Crystal & Symmetry & Case & Functional & Remark & Conduction-band effective mass [mₑ] & observed \\
\hline
c-boron nitride & - & - & GFN1-xTB (tight binding) & - & 0.96 & - \\
half-Heusler TiNiSi & - & uniaxial strain ε = +1.2% along [001] & PBEsol & doubtful & 0.88 & - \\
NaSbN$_{2}$ & No. 166 & - & PBEsol & - & 0.19 & - \\
perovskite cesium calcium fluoride & - & - & optB88-vdW & - & 0.45 & - \\
zinc blende ZnO & - & uniaxial strain ε = +2.4% along [110] & PBE & - & 0.11 & unstrained ZnO (wurtzite, P63mc): electron mass 0.27 m_e \\
tetragonal lead titanate & - & - & WC & doubtful & 0.84 & - \\
perovskite cesium cadmium fluoride & - & +2% (001) biaxial strain & LDA & - & 0.39 & - \\
rock salt lead selenide & No. 225 & uniaxial strain ε = +3% along [001] & WC & - & 0.12 & unstrained PbSe (NaCl type, Fm-3m): electron mass 0.3 m_e (300 K, density-of-states) \\
chalcopyrite GaAlP$_{2}$ & - & - & LDA & doubtful & 0.34 & - \\
MgZnSe$_{2}$ & No. 166 & - & PBEsol & doubtful: the gap is so narrow that the bands may be inverted & 0.22 & - \\
CdInAlO4 & R3m & - & RPBE & - & 0.20 & - \\
Na3As-type sodium antimonide & - & -1% (0001) biaxial strain & PBEsol & - & 0.07 & - \\
HfSiC$_{2}$ & No. 156 & - & PBEsol & - & 0.34 & - \\
ScInN$_{2}$ & No. 129 & superlattice with a 2 + 2 repeat & PBE & - & 0.31 & - \\
Sc$_{2}$InYN$_{4}$ & No. 166 & - & PBE & - & 0.39 & - \\
alpha-Ga2O3 & R-3c & - & r2SCAN & - & 0.25 & Ga2O3 (alpha (corundum, rhombohedral), R-3c): electron mass 0.316 m_e (film, along c, infrared ellipsometry) \\